Relaxed structures from a DFT study of GaAs (F-43m) with Zr on 1.56% of the Ga sites (3.4×10²⁰ cm⁻³); periodic array of neutral dopants, at the undoped r2SCAN lattice

They can include metastable forms, forms that only their symmetry keeps from distorting, and reference structures, such as a clean host or a free molecule. Many lattices were held, and may come from another functional.

A doped cell (64 As, 63 Ga and 1 Zr atoms, net moment 0.9 μB), relaxed in r2SCAN on the undoped crystal's lattice:
128
Lattice="0 11.336 11.336 11.336 0 11.336 11.336 11.336 0" pbc="T T T"
Zr 0 0 0
Ga 2.866 2.866 -0.002
Ga 8.47 8.47 -0.002
As 4.267 4.267 1.421
As 7.069 7.069 1.421
As 1.498 1.498 1.498
As 9.838 9.838 1.498
Ga 2.866 -0.002 2.866
Ga -0.002 2.866 2.866
Ga 11.338 8.47 2.866
Ga 8.47 11.338 2.866
As 4.267 1.421 4.267
As 1.421 4.267 4.267
As 7.085 4.251 4.251
As 4.251 7.085 4.251
As 9.915 7.069 4.267
As 7.069 9.915 4.267
As 12.754 9.918 4.255
As 9.918 12.754 4.255
Ga 5.668 5.668 5.668
Ga 8.502 8.502 5.672
Ga 14.171 8.501 5.669
Ga 11.336 11.336 5.669
Ga 8.501 14.171 5.669
Ga 14.17 14.17 5.672
As 7.069 1.421 7.069
As 4.251 4.251 7.085
As 9.915 4.267 7.069
As 1.421 7.069 7.069
As 7.085 7.085 7.085
As 12.754 7.085 7.085
As 4.267 9.915 7.069
As 9.919 9.919 7.085
As 15.587 9.918 7.085
As 7.085 12.754 7.085
As 12.753 12.753 7.085
As 9.918 15.587 7.085
Ga 8.47 -0.002 8.47
Ga 11.338 2.866 8.47
Ga 8.502 5.672 8.502
Ga 14.171 5.669 8.501
Ga -0.002 8.47 8.47
Ga 5.672 8.502 8.502
Ga 11.336 8.502 8.502
Ga 17.003 8.501 8.501
Ga 2.866 11.338 8.47
Ga 8.502 11.336 8.502
Ga 14.17 11.336 8.502
Ga 5.669 14.171 8.501
Ga 11.336 14.17 8.502
Ga 17 14.17 8.502
Ga 8.501 17.003 8.501
Ga 14.17 17 8.502
As 9.838 1.498 9.838
As 1.498 9.838 9.838
As 7.069 4.267 9.915
As 12.754 4.255 9.918
As 4.267 7.069 9.915
As 9.919 7.085 9.919
As 15.587 7.085 9.918
As 7.085 9.919 9.919
As 12.753 9.919 9.919
As 18.417 9.918 9.918
As 4.255 12.754 9.918
As 9.919 12.753 9.919
As 15.587 12.753 9.919
As 7.085 15.587 9.918
As 12.753 15.587 9.919
As 9.918 18.417 9.918
Ga 8.47 2.866 11.338
Ga 11.336 5.669 11.336
Ga 2.866 8.47 11.338
Ga 8.502 8.502 11.336
Ga 14.17 8.502 11.336
Ga 5.669 11.336 11.336
Ga 11.336 11.336 11.336
Ga 17.003 11.336 11.336
Ga 8.502 14.17 11.336
Ga 14.17 14.17 11.336
Ga 11.336 17.003 11.336
Ga 17.004 17.004 11.34
As 9.918 4.255 12.754
As 7.085 7.085 12.754
As 12.753 7.085 12.753
As 4.255 9.918 12.754
As 9.919 9.919 12.753
As 15.587 9.919 12.753
As 7.085 12.753 12.753
As 12.753 12.753 12.753
As 18.417 12.754 12.754
As 9.919 15.587 12.753
As 15.587 15.587 12.754
As 12.754 18.417 12.754
Ga 8.501 5.669 14.171
Ga 14.17 5.672 14.17
Ga 5.669 8.501 14.171
Ga 11.336 8.502 14.17
Ga 17 8.502 14.17
Ga 8.502 11.336 14.17
Ga 14.17 11.336 14.17
Ga 5.672 14.17 14.17
Ga 11.336 14.17 14.17
Ga 17.003 14.171 14.171
Ga 8.502 17 14.17
Ga 14.171 17.003 14.171
As 9.918 7.085 15.587
As 7.085 9.918 15.587
As 12.753 9.919 15.587
As 9.919 12.753 15.587
As 15.587 12.754 15.587
As 12.754 15.587 15.587
As 18.421 15.587 15.587
As 15.587 18.421 15.587
Ga 8.501 8.501 17.003
Ga 14.17 8.502 17
Ga 11.336 11.336 17.003
Ga 17.004 11.34 17.004
Ga 8.502 14.17 17
Ga 14.171 14.171 17.003
Ga 11.34 17.004 17.004
Ga 17.004 17.004 17.004
Ga 22.668 17.004 17.004
Ga 17.004 22.668 17.004
As 9.918 9.918 18.417
As 12.754 12.754 18.417
As 15.587 15.587 18.421
As 18.421 18.421 18.421
Ga 17.004 17.004 22.668
